## LaTi2Al20 [No. 227]
r2SCAN+D4 results
lattice constant a: 14.603 Å
observed: a = 14.771 Å (298 K, diffraction)

## KBO2 [No. 167]
vdW-DF3-opt2 results
lattice constant a: 12.760 Å
lattice constant c: 7.106 Å
observed: a = 12.77, c = 7.35 Å

## scheelite-type SrMoO4
r2SCAN+rVV10 results
lattice constant a: 5.385 Å
lattice constant c: 11.894 Å
observed: a = 5.395, c = 12.026 Å (diffraction)

## cubic CsSnCl3
PBE0 results
lattice constant a: 5.603 Å
observed: a = 5.589 Å (powder XRD)